Calculated properties

According to DFT-r2SCAN, Fe1 Mn1 Si2 [P21, monoclinic] has a magnetic moment of 0.79 μB/atom.
According to DFT-r2SCAN, the (10-12) surface of Ba3(BO3)As [P63/mmc] has a surface energy of 0.68 J/m2.
At the r2SCAN+rVV10 level, Ag2 Cd1 Ge1 S3 Te1 [Cm, monoclinic] shows a density of 5.31 g/cm³, an energy above competing phases of 41 meV/atom and a cohesive energy of 3.27 eV/atom.
At the DFT-r2SCAN level, the O1 Sc1 (031) surface [Pmmn, orthorhombic] shows an adsorption energy of whole H2 in r2SCAN of -0.18 eV.
According to DFT-r2SCAN, Au2 F8 Pb1 [I-4, tetragonal] has a shear modulus of 9 GPa and a Young's modulus of 25 GPa.
At the DFT-r2SCAN level, ottemannite (Sn2S3) [Pnma] shows a bulk modulus of 22 GPa.
At the r2SCAN+rVV10 level, NiAs-type CuSn [P63/mmc, hexagonal] (remark: with most of the surface rearranged) shows an elongation of the equilibrium shape of 1.15, a flatness of the equilibrium shape of 1, a mean surface energy of the equilibrium shape of 1.00 J/m², a formation energy of a 5 nm particle of 0.129 eV per atom and a sphericity of the equilibrium shape of 0.95.
According to r2SCAN+rVV10, Ni2Ta9S6 [P-62m] has a density of 10.78 g/cm³, an energy above competing phases of -18 meV/atom, a cohesive energy of 6.93 eV/atom and a states at Fermi level of 0.33 per eV per atom.
At the DFT-r2SCAN level, Pb1 Sc1 Ti2 [Cmcm, orthorhombic] shows a shear modulus of 52 GPa and a Young's modulus of 130 GPa.
According to r2SCAN+rVV10, without spin-orbit coupling, averaged at 300 K, over all directions, Bi1 Gd1 Se3 [Pnma, orthorhombic] has a mean hole mass of 0.59 mₑ.
According to r2SCAN+U+rVV10, the Mg1 Ni1 O4 Si1 (010) surface [Pnma, orthorhombic] has a semilocal ionisation energy of 6.64 eV and a semilocal electron affinity of 2.24 eV.
At the DFT-r2SCAN level, C3 Hf2 Ta1 [Pnma, orthorhombic] shows a density of 13.29 g/cm³, an energy above competing phases of 9 meV/atom, a cohesive energy of 8.24 eV/atom and a states at Fermi level of 0.22 per eV per atom.
According to DFT-r2SCAN, Zr4CuC2N [R-3m] has a volume of 14.2 Å³/atom.
According to PET-MAD, the C4 Ta2 Ti3 (31-2) surface [C2/m, monoclinic] has an adsorption energy of whole CO by a learned potential, which relaxed the structures of -3.01 eV.
According to EOM-CCSD, zinc-blende BeS [F-43m] has a mean energy of the F centre's absorption band by EOM-CCSD of 3.33 eV, a photon energy of the lowest part of the F centre's band by EOM-CCSD of 3.33 eV and a splitting of the F centre's band by EOM-CCSD of 0.00 eV.
According to DFT-r2SCAN, the Al1 Fe8 (10-11) surface [R-3, rhombohedral] (slab: large) has an adsorption energy of F by r2SCAN of -1.594 eV.
At the a hybrid's calculation of manganese's light (HSE06 ΔSCF on r2SCAN+U's structure, scaled to measurement) level, CaLa2S2F4 [I4/mmm] shows an energy of Mn²⁺'s emission of 2.529 eV.
According to DFT-r2SCAN, F3 In1 [Cmcm, orthorhombic] has a computed least direct gap of 5.23 eV. Experiment gives F3 In1 (R-3c) a band gap of 8.2 eV.
At the DFT-r2SCAN level, Ag2SnTe3 [Cc] shows a formation energy of -0.16 eV/atom.
At the DFT-r2SCAN level, the Be1 Te4 Zn3 (100) surface [P-43m, cubic] shows a surface energy of 0.50 J/m2.
At the r2SCANh level, Mo8 O32 Si1 Zr3 [C2, monoclinic] shows a magnetic moment of 0.00 μB/atom.
At the DFT-PBEsol level, zinc blende CdSe [F-43m, cubic] shows a density of 5.65 g/cm³ and an energy above competing phases of -326 meV/atom. When CdSe (F-43m) is measured, the density is 5.66 g/cm³ (zinc blende).
According to PET-OMat, by classical dynamics, perovskite GdGaO3 (temperature: 1600) has a mean linear thermal expansion from 300 K to 1600 K in dynamics under a universal potential of 15.3 10⁻⁶/K.
According to DFT-r2SCAN, the (120) surface of ZrBe8Sn7As12P4 [P1] (remark: may be polar) has a surface energy of 0.93 J/m2.